With DFT-PBEsol, we obtain for YScAsSb (R3m, No. 160) a V/N of 24.0 Å³ per atom.
Calculations on TiMn2Al (Fm-3m) with SevenNet-0 (machine-learned potential) yield a V/N of 13.2 Å³ per atom.
Calculations on Bi5Sb7 (Cm) with MACE-MPA-0 (machine-learned potential) yield a V/N of 34.4 Å³ per atom.
With DFT-PBEsol, we obtain for Sn2Ba2S5O (I4/mmm, No. 139) a V/N of 23.1 Å³ per atom.
With PET-OMat-S (machine-learned potential), we obtain for Ba3SrLa4N4Se4 (P1) a V/N of 30.1 Å³ per atom.
With DFT-PBEsol, we obtain for IrRu3W4 (Fmm2, No. 42) a V/N of 14.6 Å³ per atom.
Calculations on Ni4CoFe5 (P4/mmm, No. 123) with PET-OMat-S (machine-learned potential) yield a V/N of 11.2 Å³ per atom.
Calculations on Cu2TlKCl4 (I222, No. 23) with DFT (r2SCAN) yield a V/N of 26.5 Å³ per atom.
Calculations on InSnAu4Sb2Bi4 (Pm) with MACE-MPA-0 (machine-learned potential) yield a V/N of 28.0 Å³ per atom.
Calculations on Fe4Si3Ge (Im-3m, No. 229) with rMS-RPBEl yield a V/N of 10.7 Å³ per atom.
Experimentally, AlNaSe2 (C2/c) has a volume of 24.88 Å³/atom (diffraction). Calculations on AlNaSe2 (I-42d, No. 122) with DFT-PBEsol yield a V/N of 25.8 Å³ per atom.
Calculations on Pt5Al (P4/mmm) with EAM (force field) yield a V/N of 15.1 Å³ per atom.
With DFT (r2SCAN), we obtain for Zr3Si2 (P4/mbm) a V/N of 18.7 Å³ per atom.
With DFT (r2SCAN), we obtain for Sn2In3Ag2 (C2/m, No. 12) a V/N of 23.9 Å³ per atom.
Calculations on CuCo (R-3m, No. 166) with MEAM (force field) yield a V/N of 11.5 Å³ per atom.
Calculations on CdZnPbGeAs4 (I-4) with DFT (r2SCAN) yield a V/N of 26.1 Å³ per atom.